DFT results

formula & space group & system & functional & remark & result & measured \\
\hline
CoCs5SO2 & P4/mmm & - & LDA+U & - & magnetic moment per atom 0.2 μ_B/atom & - \\
ScAlN2 & Pca21 & - & r2SCAN meta-GGA & - & ρ 3.487 g cm⁻³; average nearest-neighbor distance ⟨dNN⟩ 1.941 Å; a 5.707 Å; lattice constant b 7.001 Å; c 4.765 Å; Sc-site bond length averaged over the 4 nearest neighbours 2.145 Å & - \\
Pb2ZrCaO6 & P4mm & - & LDA+U & doubtful & directional harmonic mean hole mass ⟨1/mh*⟩⁻¹ 1.260 mₑ & - \\
Ag4Au4Pt & I4/mmm & - & r2SCAN meta-GGA & - & mean density of states in a window of roughly ±0.2 eV centred on EF 0.266 states/eV per atom & - \\
P & R-3m & at 6 GPa & HSE06+D3 & - & mean atomic volume 19 Å³/atom & P (Cmce) at ambient pressure: volume 19.03 Å³/atom (293 K, diffraction) \\
Zn3HgMgS5 & Imm2 & - & r2SCAN meta-GGA & - & directional harmonic mean hole mass ⟨1/mh*⟩⁻¹ 0.516 mₑ & - \\
BaSeBr & Immm & - & DFT (PBEsol) & doubtful & directional harmonic mean hole mass ⟨1/mh*⟩⁻¹ 1.873 mₑ & - \\
Fe5Mn2Ti & I4/mmm & - & MS-PBEl & doubtful & mean density of states in a window of roughly ±0.2 eV centred on EF 0.753 states/eV per atom; spin polarization near the Fermi level 11.40 %; largest atomic spin magnetic moment 1.845 μB & - \\